We ran GGA-PBE on α-manganese molybdate and found that its formation energy per atom is -1.85 eV per atom. Experiment gives it a formation enthalpy of -290.7 kcal/mol (298 K).
When BaMn2P2 (space group I4/mmm) is calculated with vdW-DF3-opt2, the formation energy per atom is -0.83 eV per atom.
We ran BEEF-vdW on cubic Laves phase PrPt2 and found that its lattice parameter a is 7.882 Å. As measured, it has a = 7.709 Å.
When aluminum (space group Fm-3m) is calculated with SCAN, the compressional wave velocity vp is 6.28 km s⁻¹, the transverse speed of sound is 2.82 km s⁻¹ and the characteristic Debye temperature Θ is 376 K. In the lab, Al (Fm-3m) shows a longitudinal speed of sound of 6420 m/s (298 K, rolled), a transverse speed of sound of 3.1 km/s (273 K) and a Debye temperature of 428 K (fcc).
We ran PBE0 on Ti3GeC2 (space group P63/mmc) and found that its magnetic moment is 0.00 μB per atom.
When PrB6 (space group Pm-3m) is calculated with RPBE, the formation energy per atom is -0.47 eV per atom.
We ran r2SCAN+D4 on B1 zirconium carbide and found that its single-crystal elastic constant C33 is 480 GPa, its single-crystal elastic constant C44 is 166 GPa and its single-crystal elastic constant C66 is 166 GPa. In experiments on it, the C44 is 160 GPa (rock salt (B1)).
We ran PBE0 on CoSb2O6 (space group P42/mnm) and found that its spin magnetic moment of Co is 2.63 μB. In the lab, it shows an ordered moment of 3.3 μB (for Co, give or take 0.2, extrapolated to 0 K, by neutron diffraction).
When beryllium (space group P63/mmc) is calculated with B3LYP (remark: the same as without the splitting, since it has no polar mode), the NAC-corrected ω_max at Γ is 679 cm⁻¹.
When C14 ScOs2 is calculated with revTPSS, the lattice parameter a is 5.168 Å and the lattice parameter c is 8.468 Å. Measurements on it find a = 5.179, c = 8.484 Å (hexagonal Laves C14, MgZn2-type, 300 K, powder XRD).
When rock-salt lead selenide (space group Fm-3m) is calculated with RPBE (remark: negative for an imaginary frequency, though too near zero to be told from a real one), the frequency of the q = 0 transverse optical mode is -17.7 cm⁻¹. As measured, PbSe (Fm-3m) has a zone-centre TO phonon of 5.4 meV (far-infrared reflection).
When scheelite strontium tungstate (space group I41/a) is calculated with r²SCAN (remark: the highest polar mode's), the frequency of the q = 0 transverse optical mode is 808 cm⁻¹.
We ran r²SCAN on anatase titanium dioxide (space group I41/amd) and found that its NAC-corrected ω_max at Γ is 858 cm⁻¹.
We ran vdW-DF-cx on Tl4PbTe3 (space group I4/mcm) and found that its average volume per atom is 31.6 Å^3/atom. When Tl4PbTe3 (I4/mcm) is measured, the volume is 31.96 Å³/atom (diffraction).
We ran optB86b-vdW on Ba2Cu3O4Cl2 (space group I4/mmm) and found that its magnetic moment is 0.07 μB per atom.
When β-NiGa is calculated with AM05, the formation energy per atom is -0.44 eV per atom. In the lab, NiGa (Pm-3m) shows a formation enthalpy of -89.7 kJ/mol (give or take 0.02, by high-temperature direct synthesis calorimetry).
We ran PBE0 on titanium tetrachloride (space group P21/c) and found that its calculated smallest direct gap is 5.77 eV.
When chromium tetraphosphide (space group C2/c) is calculated with DFT-LDA, the compressional wave velocity vp is 8.49 km s⁻¹, the transverse speed of sound is 5.25 km s⁻¹ and the characteristic Debye temperature Θ is 701 K.
When pyrite-type manganese diselenide is calculated with r2SCAN+D3 (remark: D3 may have made this false), the spin magnetic moment of Mn is 4.31 μB. Measurements on it find an ordered moment of 5 μB (cubic, for Mn, 4.2 K).
We ran BLYP on HoPO4 (space group I41/amd) and found that its B0 is 131 GPa. As measured, it has a bulk modulus of 152 GPa (zircon, single crystal, 300 K, high-pressure single-crystal XRD).
When Na3Li(SO4)2·6H2O (space group R3c) is calculated with MS2, the lattice parameter a is 8.409 Å and the lattice parameter c is 30.158 Å. Experimentally, Na3Li(SO4)2·6H2O (R3c) has a = 8.44, c = 30.19 Å.
When CsTa3O6(SeO3)2 (space group P-3m1) (at the r2SCAN geometry) is calculated with HSE, the calculated band gap is 4.18 eV.
We ran r2SCAN+rVV10 on GdCOB (space group Cm) and found that its lattice parameter a is 8.050 Å, its length of lattice vector b is 15.942 Å, its lattice parameter c is 3.539 Å and its beta is 101.26 degrees. In the lab, it shows a = 8.105, b = 16.032, c = 3.56 Å (295 K, powder XRD, on the paper's own axes).
When cesium manganese bromide (space group P63/mmc) is calculated with r2SCAN+D3, the B0 is 17 GPa.
When BaV6O11 (space group P63/mmc) is calculated with BLYP, the average volume per atom is 11.3 Å^3/atom.
We ran r²SCAN on D0a NbNi3 and found that its average volume per atom is 12.0 Å^3/atom. Experimentally, it has a volume of 12.32 Å³/atom (diffraction).
We ran revPBE on kamiokite (Fe2Mo3O8) and found that its spin magnetic moment of Fe is 3.37 μB and its spin magnetic moment of Mo is 0.07 μB. When Fe2Mo3O8 (P63mc) is measured, the ordered moment is 4.6 μB (for Fe, 4.2 K, neutron powder diffraction).
We ran r2SCAN, harmonic on scheelite-type BaMoO4 (space group I41/a) and found that its NAC-corrected ω_max at Γ is 912 cm⁻¹.
When bismuth zinc oxyborate (space group Pba2) is calculated with revTPSS, the average volume per atom is 12.2 Å^3/atom. In the lab, it shows a volume of 12.13 Å³/atom (293 K, diffraction).
When δ-yttrium sulfide (space group P21/m) is calculated with revPBE+D3, the formation energy per atom is -2.23 eV per atom. Experimentally, Y2S3 (P21/m) has a formation enthalpy of -1180 kJ/mol (298 K).
We ran vdW-DF2 on lanthanum calcium oxyborate (space group Cm) and found that its lattice parameter a is 8.279 Å, its length of lattice vector b is 16.401 Å, its lattice parameter c is 3.678 Å and its beta is 101.28 degrees. Measurements on it find a = 8.166, b = 16.076, c = 3.631 Å (295 K, powder XRD, on the paper's own axes).
When B20 manganese monosilicide (space group P213) is calculated with vdW-DF3-opt2, the average volume per atom is 11.4 Å^3/atom. Measurements on it find a volume of 11.84 Å³/atom (diffraction).